Calculated properties

Within r²SCAN, hexagonal Zr6CoAl2 (P-62m) (remark: the magnetic order is undecided) is found to have a largest local moment of 0.11 Bohr magnetons, a saturation magnetic polarisation J_s of 0.08 T, an unsigned degree of spin polarisation at E_F of 12 % and a lowest energy among non-FM spin configurations, referenced to FM of 3 meV per magnetic atom. Within r²SCAN, antiperovskite Mn3IrN is found to have a largest local moment of 3.18 Bohr magnetons, a saturation magnetic polarisation J_s of 0.00 T, an unsigned degree of spin polarisation at E_F of 0.00 % and a lowest energy among non-FM spin configurations, referenced to FM of -235 meV per magnetic atom. Y3N2 (R-3m) was studied in r²SCAN+rVV10 (remark: the magnetic order is undecided), where its largest local moment equals 0.10 Bohr magnetons, its saturation magnetic polarisation J_s equals 0.02 T and its lowest energy among non-FM spin configurations, referenced to FM equals 2 meV per magnetic atom. L12 Fe3Al (Pm-3m) was studied in r²SCAN, where its largest local moment equals 2.58 Bohr magnetons, its saturation magnetic polarisation J_s equals 1.74 T, its unsigned degree of spin polarisation at E_F equals 47 % and its lowest energy among non-FM spin configurations, referenced to FM equals 136 meV per magnetic atom. Experiment gives Fe3Al (bcc, CsCl superlattice) an ordered moment of 2.14 μB (for Fe, Fe II site). Experiment gives Fe3Al (phase not stated) a saturation magnetisation of 1.4 T (13 wt% Al). orthorhombic Mn3Co3Ga2 (Pmmm) was studied in r²SCAN, where its largest local moment equals 3.58 Bohr magnetons, its saturation magnetic polarisation J_s equals 1.75 T, its unsigned degree of spin polarisation at E_F equals 20 % and its lowest energy among non-FM spin configurations, referenced to FM equals 4 meV per magnetic atom. Co21B6Sb2 (Fm-3m) was studied in r²SCAN, where its largest local moment equals 2.11 Bohr magnetons, its saturation magnetic polarisation J_s equals 1.00 T, its unsigned degree of spin polarisation at E_F equals 40 % and its lowest energy among non-FM spin configurations, referenced to FM equals 24 meV per magnetic atom. tetragonal Mn2CoB2 (P4/mbm) was studied in r²SCAN, where its largest local moment equals 2.78 Bohr magnetons, its saturation magnetic polarisation J_s equals 1.78 T, its unsigned degree of spin polarisation at E_F equals 48 % and its lowest energy among non-FM spin configurations, referenced to FM equals 95 meV per magnetic atom. Within r²SCAN, orthorhombic Fe5Al6 (Immm) is found to have a largest local moment of 2.47 Bohr magnetons, a saturation magnetic polarisation J_s of 0.00 T, an unsigned degree of spin polarisation at E_F of 0.00 % and a lowest energy among non-FM spin configurations, referenced to FM of -16 meV per magnetic atom. Within r²SCAN, tetragonal CrNi6In (P4/mmm) (remark: the magnetic order is undecided) is found to have a largest local moment of 2.33 Bohr magnetons, a saturation magnetic polarisation J_s of 0.17 T, an unsigned degree of spin polarisation at E_F of 80 % and a lowest energy among non-FM spin configurations, referenced to FM of 2 meV per magnetic atom. Within r²SCAN, monoclinic YRuO4 (P21/c) is found to have a largest local moment of 1.37 Bohr magnetons, a saturation magnetic polarisation J_s of 0.00 T and a lowest energy among non-FM spin configurations, referenced to FM of -152 meV per magnetic atom. rhombohedral InCr(BO3)2 (R-3) was studied in r²SCAN+U+rVV10 (remark: the magnetic order is undecided), where its largest local moment equals 2.46 Bohr magnetons, its saturation magnetic polarisation J_s equals 0.37 T and its lowest energy among non-FM spin configurations, referenced to FM equals 0.0 meV per magnetic atom. hexagonal Sc10Tl3Sb3 (P-62m) was studied in r²SCAN (remark: the magnetic order is undecided), where its largest local moment equals 0.17 Bohr magnetons, its saturation magnetic polarisation J_s equals 0.04 T, its unsigned degree of spin polarisation at E_F equals 7 % and its lowest energy among non-FM spin configurations, referenced to FM equals 2 meV per magnetic atom. Within r²SCAN+rVV10, tetragonal ScTiAs (P4/nmm) (remark: the magnetic order is undecided) is found to have a largest local moment of 0.40 Bohr magnetons, a saturation magnetic polarisation J_s of 0.00 T, an unsigned degree of spin polarisation at E_F of 0.00 % and a lowest energy among non-FM spin configurations, referenced to FM of -2 meV per magnetic atom. Within r²SCAN, hexagonal Ti6ZnSn (P-6m2) is found to have a largest local moment of 0.39 Bohr magnetons, a saturation magnetic polarisation J_s of 0.01 T and an unsigned degree of spin polarisation at E_F of 4 %. Within r²SCAN+U, monoclinic RaMn2O(PO4)2 (C2) (remark: the magnetic order is undecided) is found to have a largest local moment of 3.26 Bohr magnetons, a saturation magnetic polarisation J_s of 0.48 T and a lowest energy among non-FM spin configurations, referenced to FM of 0.0 meV per magnetic atom. cubic MnPd7 (Fm-3m) was studied in r²SCAN, where its largest local moment equals 4.27 Bohr magnetons, its saturation magnetic polarisation J_s equals 0.63 T and its lowest energy among non-FM spin configurations, referenced to FM equals 28 meV per magnetic atom. Within r²SCAN, NpNi4Pt (F-43m) (remark: the magnetic order is undecided) is found to have a largest local moment of 3.09 Bohr magnetons, a saturation magnetic polarisation J_s of 0.19 T, an unsigned degree of spin polarisation at E_F of 85 % and a lowest energy among non-FM spin configurations, referenced to FM of 4 meV per magnetic atom. tetragonal MnPt7Ge2 (I4/mmm) was studied in r²SCAN, where its largest local moment equals 4.17 Bohr magnetons, its saturation magnetic polarisation J_s equals 0.00 T, its unsigned degree of spin polarisation at E_F equals 0.00 % and its lowest energy among non-FM spin configurations, referenced to FM equals -9 meV per magnetic atom. Within r²SCAN+rVV10, hexagonal niobium(IV) sulfide (P-6m2) (remark: the magnetic order is undecided) is found to have a largest local moment of 0.46 Bohr magnetons, a saturation magnetic polarisation J_s of 0.16 T, an unsigned degree of spin polarisation at E_F of 72 % and a lowest energy among non-FM spin configurations, referenced to FM of 1 meV per magnetic atom. Within GGA-PBEsol, chromium gallium carbide MAX phase (P63/mmc) (remark: the magnetic order is undecided) is found to have a largest local moment of 0.26 Bohr magnetons, a saturation magnetic polarisation J_s of 0.00 T, an unsigned degree of spin polarisation at E_F of 0.00 % and a lowest energy among non-FM spin configurations, referenced to FM of -1 meV per magnetic atom. tetragonal FePd2Pt5 (P4/mmm) was studied in r²SCAN, where its largest local moment equals 3.52 Bohr magnetons, its saturation magnetic polarisation J_s equals 0.56 T, its unsigned degree of spin polarisation at E_F equals 14 % and its lowest energy among non-FM spin configurations, referenced to FM equals 57 meV per magnetic atom. Within r²SCAN, AlB2-type manganese diboride (P6/mmm) is found to have a largest local moment of 2.92 Bohr magnetons, a saturation magnetic polarisation J_s of 0.00 T, an unsigned degree of spin polarisation at E_F of 0.00 % and a lowest energy among non-FM spin configurations, referenced to FM of -209 meV per magnetic atom. Experimentally, MnB2 (P6/mmm) has an ordered moment of 2.6 μB (for Mn, by neutron diffraction) and a saturation moment per atom of 0.0633 μB (AlB2 type). orthorhombic Fe3NiP2 (Pmc21) was studied in r²SCAN (remark: the magnetic order is undecided), where its largest local moment equals 2.47 Bohr magnetons, its saturation magnetic polarisation J_s equals 0.73 T, its unsigned degree of spin polarisation at E_F equals 60 % and its lowest energy among non-FM spin configurations, referenced to FM equals 2 meV per magnetic atom. Within r²SCAN, tetragonal EuGd2Se4 (I-42d) (remark: the magnetic order is undecided) is found to have a largest local moment of 7.00 Bohr magnetons, a saturation magnetic polarisation J_s of 0.00 T and a lowest energy among non-FM spin configurations, referenced to FM of -4 meV per magnetic atom.